Simulation summary

* ordered SnS0.5Se1.5 (No. 11), two-dimensional (2D) nanosheet, 1-layer: PBE0@PBE (remark: doubtful) ionization potential (IP) 7.03 eV
* GeTiO3, Al substitutional on Ge (Al_Ge) in a sheet, 1 in every 6 substituted: LDA (remark: doubtful) ionization potential (IP) 4.60 eV
* stishovite (SiO2), (001) slab, 5.4-Å-thick slab: HSE06@PBE ionization potential (IP) 9.27 eV; vs measured: SiO2 (amorphous): ionisation energy = 9.4 eV
* zinc-blende GaP (F-43m), (110) surface, 5.8 Å film: r²SCAN ionization potential (IP) 5.68 eV; vs measured: ionisation energy = 6.01 eV ((110) face)
* Al3Ga2As3Sb2 (No. 160), (11-20) slab, 4.2-Å-thick slab: GGA-PBE ionization potential (IP) 5.24 eV
* wurtzite GaAs, (10-10) slab, 7.0-Å-thick slab: HSE06@PBE ionization potential (IP) 5.35 eV; vs measured: GaAs (F-43m): ionisation energy = 5.5 eV (sum of gap and electron affinity)
* ZnTe (F-43m), (110) surface, 4.4 Å film: r²SCAN ionization potential (IP) 5.62 eV; vs measured: ionisation energy = 5.76 eV ((110) face)
* SrTe, (110) film, about 9 Å thick: LDA ionization potential (IP) 4.23 eV
* AlIn2P3 (No. 9), (010) slab, 7.0-Å-thick slab: GGA-PBEsol ionization potential (IP) 5.38 eV
* ZnBeO2 (No. 156), (11-20) slab, 5.9-Å-thick slab: HSE06@PBE ionization potential (IP) 7.61 eV
* zinc-blende AlAs (No. 216), (110) slab, 10.1-Å-thick slab: GGA-PBE ionization potential (IP) 5.32 eV; vs measured: AlAs (F-43m): ionisation energy = 6 eV
* GaInO3 II, (10-10) slab, 11.5-Å-thick slab: PBEsol+D3(BJ) ionization potential (IP) 6.08 eV
* ordered GeS0.2Te0.8 (No. 8), (010) slab, 4.1-Å-thick slab: r²SCAN ionization potential (IP) 4.59 eV
* wolframite-type ScTaO4 (P2/c), (001) surface, 10.2 Å film: GGA-PBEsol ionization potential (IP) 6.74 eV
* antifluorite Na2Se, (110) slab, 4.8-Å-thick slab: MS2 ionization potential (IP) 4.50 eV
* WSSe (No. 160), two-dimensional (2D) nanosheet, 1-layer: LDA (remark: doubtful) ionization potential (IP) 6.01 eV